Simulation summary

formula, space group, system, method, remark, ionisation energy [eV], experiment
ordered Sc₀.₅In₀.₅N, P4/mmm, "(110)-oriented surface, d_slab = 6.9 Å", r²SCAN+SOC, -, 3.91, -
BiSb₃Te₆, Cm, "atomically thin sheet, 3-layer", DFT-HSE06, -, 4.77, -
YAlO3, R-3c, "(11-20) surface, 10.5 Å film", DFT-PBEsol, -, 6.59, -
ordered H₂Cd₀.₅Zn₀.₅O₂, P2/m, "atomically thin sheet, layer number N = 1", HSE06@PBE, -, 5.53, -
SnSSe, P3m1, "atomically thin sheet, layer number N = 1", LAK, doubtful, 6.71, -
ZnSiSb₂, R3m, "(11-20)-oriented surface, d_slab = 8.6 Å", DFT-PBE, -, 4.55, -
ordered Mg₀.₅Zn₀.₅O, C2/m, "(010)-oriented surface, d_slab = 4.5 Å", DFT-PBE, -, 4.45, -
ordered InSe₀.₇₅S₀.₂₅, C2/m, "atomically thin sheet, layer number N = 1", HSE06@PBE, doubtful, 6.52, -
Si₃Ge₂Sn, P3m1, "(11-20)-oriented surface, film thickness: 4.1 Å, termination: H", DFT-PBE, -, 5.04, -
cadmium tin oxide CdSn₂O₃, C2/m, "(100)-oriented surface, d_slab = 13.7 Å", PBE0@PBE, -, 5.04, -
Ga2NAs, P3m1, "(11-20) surface, 3.6 Å film", r²SCAN+rVV10, -, 5.54, -
GeSi₅, P3m1, "(11-20)-oriented surface, film thickness: 7.8 Å, termination: H", DFT-PBE, -, 4.73, -
yttrium scandium indium nitride YSc₂In₂N₅, Imm2, "(010)-oriented surface, d_slab = 6.9 Å", DFT (LDA), -, 4.22, -
AlSb, F-43m, "(110) surface, 6.6 Å film", rVV10, -, 4.97, ionisation energy 5.22 eV ((110) face)
3C-aluminum nitride, -, "(110)-oriented surface, d_slab = 9.3 Å", WC, -, 5.73, "AlN (P63mc): ionisation energy 9.5 eV (air-exposed epitaxial film, unchanged after sputter and anneal, synchrotron ARUPS)"
Si, Ia-3, "(110) surface, 7.1 Å film, hydrogen-capped", RPBE, -, 4.65, -
GeBi₂Te₄, R-3m, "atomically thin sheet, layer number N = 1", rev-vdW-DF2, -, 5.37, -
ordered Ge₀.₂₅Si₀.₇₅, Pmma, "(110)-oriented surface, film thickness: 6.9 Å, termination: H", optB88-vdW, -, 5.64, -
wurtzite cadmium telluride, -, "(10-10)-oriented surface, d_slab = 4.0 Å", PW91, -, 5.39, CdTe (F-43m): ionisation energy 5.7 eV
hafnium tin sulfide HfSnS₄, C2/m, "atomically thin sheet, 2-layer", PBE+D3(BJ), -, 6.51, -
tin platinum sulfide SnPtS₄, C2/m, "atomically thin sheet, 2-layer", DFT-PBEsol, -, 6.17, -
P-gold(I) bromide, -, "atomically thin sheet, 4-layer", PBEsol+D3(BJ), -, 5.28, -
hexagonal GaTe, P63/mmc, "sheet, 4 layers", DFT (LDA), -, 4.63, GaTe (C2/m): ionisation energy 4.95 eV
α-lithium aluminate, R-3m, "(11-20)-oriented surface, d_slab = 8.4 Å", DFT-PBEsol, -, 5.87, -
Bi₂MnSe₂Te₂, R3m, "atomically thin sheet, layer number N = 1", PBE+D3(BJ), doubtful, 4.52, -
titanium orthosilicate (TiSiO₄), Pmc2₁, "(010)-oriented surface, d_slab = 15.3 Å", SCAN, -, 6.81, -
ordered W₀.₅Mo₀.₅S₂, Pmmn, "atomically thin sheet, 2-layer", DFT-PBE, -, 5.25, -
tetragonal silicon disulfide, I-42d, "(110)-oriented surface, d_slab = 9.5 Å", TPSS, -, 6.84, -
Al5PAs4, Imm2, "(100) surface, 6.0 Å film", DFT-PBEsol, -, 5.40, -
SnGeSTe, R3m, "(11-20) surface, 6.2 Å film", DFT-HSE06, -, 4.66, -
zinc-blende AlAs, F-43m, "(110) surface, 12.2 Å film", DFT-r2SCAN, -, 5.63, AlAs (F-43m): ionisation energy 6 eV
HgTe, F-43m, "(110) surface, 7.1 Å film", SCAN, -, 5.07, HgTe (F-43m): ionisation energy 5.5 eV (photoelectric threshold)